Computed values

LiNbO3-type MgTiO3 (R3c) by rigid-ion Morse (force field) -> bulk modulus 195 GPa [observed: MgTiO3 (R-3): bulk modulus = 161 GPa (single crystal, high-pressure single-crystal X-ray diffraction)]
OsGaOCl4 (C2/m) by rVV10 -> bulk modulus 40 GPa
CuMgBa₂ (R3m, No. 160) by PBEsol -> bulk modulus 14 GPa
SrSb₂O₄ (C2/m, No. 12) by rVV10 -> bulk modulus 28 GPa
Pt2Te2SeS (Pm) by PET-OMat-S (machine-learned potential) -> bulk modulus 47 GPa
MoW3O8 (Pm-3m) by HSE06 -> bulk modulus 320 GPa
FeCo2Zn (Fm-3m) by PET-OMat-S (machine-learned potential) -> bulk modulus 173 GPa
Pb₄SSe₂Te (C2/m, No. 12) by PET-OMAD-S (machine-learned potential) -> bulk modulus 47 GPa
In2Ga4AlAsSb6 (Cm) by PET-MAD-S 1.6 (machine-learned potential) -> bulk modulus 49 GPa
SnTaHf₂ (Cmcm, No. 63) by MACE-MPA-0 (machine-learned potential) -> bulk modulus 141 GPa
W4Mo3 (R-3m) by PBEsol -> bulk modulus 306 GPa
TaNb3Pt (Cmmm) by PBEsol -> bulk modulus 209 GPa
BiNaFr₂H₂F₄ (I4/mmm, No. 139) by HSE06 -> bulk modulus 26 GPa
InLuY₂O (P4/mmm, No. 123) by PBEsol -> bulk modulus 90 GPa
CuNi₂Y₂ (Immm, No. 71) by HSE06 -> bulk modulus 90 GPa
SrAgAl6 (P4/mmm) by PET-OMat-S (machine-learned potential) -> bulk modulus 58 GPa
Hf2SnS6 (C2/m) by HSE06+D3(BJ) -> bulk modulus 44 GPa
Al₂Ga₃InN₆ (Pmm2, No. 25) by PBEsol -> bulk modulus 181 GPa
Sn2Bi2Te5 (P-3m1) by rVV10 -> bulk modulus 36 GPa
CdMg₃O₂S₂ (C2, No. 5) by SevenNet-l3i5+D3(BJ) (machine-learned potential) -> bulk modulus 73 GPa
ZnRu₃ (P-6m2, No. 187) by PBEsol -> bulk modulus 263 GPa
ZrCu₂Cl₆ (R-3, No. 148) by rVV10 -> bulk modulus 21 GPa
CuIrWV (Pmmm, No. 47) by PET-OMat-S (machine-learned potential) -> bulk modulus 241 GPa
Ba₄B₂O₆BrCl (P3m1, No. 156) by PBEsol -> bulk modulus 50 GPa